compound & symmetry & case & method & remark & highest Γ-point phonon frequency [cm⁻¹] & experiment \\
\hline
VAu$_3$Te$_4$ & No. 215 & - & r²SCAN & without LO-TO splitting & 245 & - \\
ZrTe & P-6m2 & +1.6% biaxial strain in the (10-10) plane & GGA-PBEsol & without LO-TO splitting & 201 & - \\
WZ GaAs & - & +3% biaxial strain parallel to (11-20) & Tersoff (force field) & without LO-TO splitting & 332 & GaAs (P63mc): highest zone-centre phonon 267 cm⁻¹ (nanostructure, Raman scattering at room temperature) \\
Al$_3$Ga$_2$InAs$_6$ & No. 156 & (0001) plane strained biaxially by +4.5%, remaining dimensions unchanged & GGA-PBEsol & without LO-TO splitting & 347 & - \\
MnGaSn & I4mm & on the lattice of MnAlSn & GGA-PBEsol & without LO-TO splitting & 256 & - \\
ScSbSe & P4/nmm & +1.5% uniaxial strain along [001] & GGA-PBEsol & without LO-TO splitting & 259 & - \\
PbHfO$_4$ & No. 47 & - & GGA-PBEsol & without LO-TO splitting & 713 & - \\
In$_2$Ir$_2$B & No. 71 & at 4.5 gigapascals & MACE-MPA-0 (machine-learned potential) & without LO-TO splitting & 546 & - \\
Sn$_3$SiO$_8$ & No. 115 & at 2.5 gigapascals & HSE12s & without LO-TO splitting & 898 & - \\
Sc$_2$H$_2$FBr$_3$ & No. 156 & - & HSE06+D3 & without LO-TO splitting & 1266 & - \\
GaBr$_2$I & No. 2 & at 2 gigapascals & rVV10 & without LO-TO splitting & 295 & - \\
SnNi$_2$Pd & No. 123 & - & PET-OMat-S (machine-learned potential) & without LO-TO splitting & 236 & - \\